Calculated properties

According to optB86b-vdW, TiAl3 (I4/mmm) has a density of states within about 0.4 eV of the Fermi level of 0.390 states/eV per atom.
According to r2SCAN+SOC, germanium on the gallium site in Bi4GaIn3 (P-43m) (1 in every 4 substituted) (remark: doubtful: it includes the strain energy of another functional's geometry) has a substitution energy of 0.45 eV.
At the HISS+SOC level, the (010) surface of Pb4SnS4Se (Imm2) (8.9 Å film) shows an electron affinity of 3.67 eV.
At the PBEsol level, the (110) facet of BiSnAg (I4mm) (11.9-Å-thick slab) shows a surface energy of 0.44 J/m2.
According to r²SCAN, the (10-11) facet of Co6NbTa6 (R-3m) (8.4-Å-thick slab) has a surface energy of 3.22 J/m2.
At the r²SCAN level, the (10-10) surface of ZrPo (P63/mmc) (16.3 Å film) shows a mean distance to the nearest neighbour of 2.963 Å, a distance between the film's outermost nuclei of 15.88 Å and a shortest distance between two atoms of 2.840 Å.
At the r2SCAN+SOC level, germanium on the antimony site in Rh5Sr2Sb4 (Fmmm) (1 in every 12 substituted) (remark: doubtful: it includes the strain energy of another functional's geometry) shows a substitution energy of -0.46 eV.
According to PBEsol, AgNi3La2Si4 (P-4m2) has a density of states within about 0.4 eV of the Fermi level of 0.529 states/eV per atom.
At the HSE06 level, RhFe4Zr5 (P4/mmm) shows a density of states within about 0.2 eV of the Fermi level of 0.486 states/eV per atom, a spin polarisation near the Fermi level of -9.85 % and a largest spin moment on one atom of 2.404 μB.
According to r²SCAN, γ′-Ni3Al (Pm-3m) has a density of states within about 0.4 eV of the Fermi level of 0.620 states/eV per atom, a spin polarisation near the Fermi level of -50.51 % and a largest spin moment on one atom of 0.325 μB. Measurements on it find an ordered moment of 0.075 μB (cubic Cu3Au type (L1_2), for Ni, magnetisation).
According to PBEsol, a neutral Cu vacancy in Mg2ScCu (P4mm) (32-atom cell, from the pure elements) has a formation energy of 1.07 eV.
According to HSE06, a slab cut parallel to the (111) plane of MnCs2Br6 (roughly 12 angstroms thick, using the ordered phase's crystallographic axes, outermost cesium atoms replaced by potassium) has a theoretical band gap of 1.37 eV.